Calculated properties

Calculations on Pd1 Te4 Ti1 (space group P-3m1) with OFR2 yield a volume of 26.0 Å³/atom.

With PET-MAD-S 1.6 (machine-learned potential), we obtain for Al3 B1 P1 Sb3 (space group R3m) a bulk modulus of 59 GPa.

Calculations on Hf2 Mg3 Sc6 Ti1 (space group Cmmm) with r2SCAN yield a density of states within about 0.4 eV of the Fermi level of 0.991 states/eV per atom, a highest zone-centre vibration of the computed cell of 250.2 cm⁻¹ and an energy of mixing from MgSc2Hf and MgSc2Ti in the P4/mmm structure of 5.325 meV/atom.

Calculations on Rb2ThCl4IBr (space group Cm) (on the lattice of Cs2ThCl4IBr) with HSE06 yield a lowest optical phonon at the zone centre (negative if imaginary) of 11.29 cm⁻¹.

With LDA+U, we obtain for Y2PSb (space group P4/mmm) a density of states within about 0.2 eV of the Fermi level of 0.115 states/eV per atom.

With PBEsol, we obtain for Al1 In1 O2 (space group I4mm) a bulk modulus of 110 GPa.

Measurements on SiO2 (P3221) find a static permittivity of 4.68 (quartz, single crystal). Calculations on α-quartz SiO2 with LDA yield a static permittivity of 4.8.

Calculations on In1 N2 Sc1 (space group Pmm2) with PBEsol yield an elastic Debye temperature of 608.8 K.

With PET-OMAD-S+D3(BJ) (machine-learned potential), we obtain for Ga2AlAs2P (space group Cm) a longitudinal speed of sound in a polycrystal of 5.318 km/s, a transverse speed of sound in a polycrystal of 2.942 km/s and an elastic Debye temperature of 352.4 K.

When unstrained Cu2HgSnSe4 (I-42m) is measured, the volume is 24.25 Å³/atom (diffraction). With HISS, we obtain for stannite Cu2HgSnSe4 (space group I-42m) (+1% uniaxial strain along [110]) a volume of 24.6 Å³/atom.

Calculations on O4 Pd1 Sr2 (space group Cmmm) with SevenNet-l3i5 (machine-learned potential) yield a lowest optical phonon at the zone centre (negative if imaginary) of 97.42 cm⁻¹.

Calculations on Ag5 Ca3 La3 Mg1 (space group Imm2) with HISS yield a volume of 28.0 Å³/atom.

Calculations on Ag1 Ni1 Te1 (space group F-43m) with PET-OMat-S (machine-learned potential) yield a bulk modulus of 87 GPa.

Calculations on Cd1 Hg3 Te4 (space group Amm2) with r2SCAN yield a longest distance from Cd to its first shell of neighbours of 2.842 Å.

As measured, O4 Si1 Zr1 (zircon, I41/amd) has a formation enthalpy of -2035.5 kJ/mol, or -3.5161 eV/atom (298 K, drop solution calorimetry). Calculations on O4 Si1 Zr1 (space group I-4m2) with PBEsol yield an energy of formation of -2.96 eV/atom.

With HLE17, we obtain for Ba1 O6 Se2 Sr1 (space group R-3) (uniaxial strain ε = +1.5% along [1-100]) a calculated band gap of 5.05 eV.

Calculations on C2 Nb1 Ta1 (space group P4mm) with PBEsol yield an elastic constant C33 of 753.1 GPa, an elastic constant C44 of 176.4 GPa, a Poisson's ratio (Hill average) of 0.225, a longitudinal speed of sound in a polycrystal of 7.477 km/s, a transverse speed of sound in a polycrystal of 4.452 km/s and an elastic Debye temperature of 660.2 K.

Calculations on W2AlInO8 (space group Cm) with HISS yield an elastic Debye temperature of 586.0 K.

With HSE06, we obtain for Ba3 Hf1 O9 Zr2 (space group P-3m1) (sheared by +1.12% between the [0001] and [11-20] axes) a lowest optical phonon at the zone centre (negative if imaginary) of 85.45 cm⁻¹.

With r2SCAN, we obtain for In2Ga3AlAs6 (space group Pmm2) a lowest optical phonon at the zone centre (negative if imaginary) of 48.30 cm⁻¹, a mean lattice thermal conductivity at 300 K of 17.80 W/(m K) and a mean lattice thermal conductivity at 300 K with a single isotope of each element of 17.91 W/(m K).

Calculations on F6 Lu1 Zr1 (space group Fm-3m) with r2SCAN yield a density of states within about 0.2 eV of the Fermi level of 1.167 states/eV per atom.

With PET-OMAD-S (machine-learned potential), we obtain for Ag4 Ga1 Pt2 Si1 (space group P-6m2) a bulk modulus of 130 GPa.

With PBEsol, we obtain for Ag2 Cu1 Zn1 (space group P4mm) (with the lattice vectors of Ir2CuZn) a phonon-limited resistivity at 300 K of 2.9 μΩ cm.

With PET-OMAD-S (machine-learned potential), we obtain for C3 Hf1 Nb1 Ti1 (space group Imm2) a shear modulus (Hill average) of 159.7 GPa, a Young's modulus (Hill average) of 397.9 GPa, a Poisson's ratio (Hill average) of 0.246, a longitudinal speed of sound in a polycrystal of 7.301 km/s, a transverse speed of sound in a polycrystal of 4.237 km/s and an elastic Debye temperature of 628.3 K.

As measured, Ga5 Pd1 (I4/mcm) has a volume of 17.33 Å³/atom (diffraction). Calculations on Ga5 Pd1 (space group P-62m) with r2SCAN yield a volume of 16.6 Å³/atom.

Calculations on La1 O6 Pb1 Sb1 (space group P312) (at 15 gigapascals) with r2SCAN (remark: without LO-TO splitting) yield a top optical phonon of 727 cm-1.

In the lab, O3 Sc2 (Ia-3) shows a volume of 11.92 Å³/atom (diffraction). With HSE06, we obtain for O3 Sc2 (space group Pbcn) a volume of 11.3 Å³/atom.

With SG4, we obtain for Rb2 Se3 Si1 (space group P-1) a mean electron mass of 0.90 m_e.

With SevenNet-l3i5 (machine-learned potential), we obtain for cubic BaPbO3 (space group Pm-3m) a highest zone-centre vibration of the computed cell of 566.3 cm⁻¹.

Calculations on NbTi2Ru (space group P4/mmm) with HISS yield a density of states within about 0.2 eV of the Fermi level of 0.673 states/eV per atom and a mean Fermi velocity of 4.287 10⁵ m/s.

With HISS, we obtain for C1 Ga1 Mo2 (space group R3m) (remark: without LO-TO splitting) a top optical phonon of 692 cm-1.

With LDA, we obtain for C3 Ti4 (space group R3m) (remark: doubtful: it includes the strain energy of another functional's geometry) an energy of formation of -0.81 eV/atom.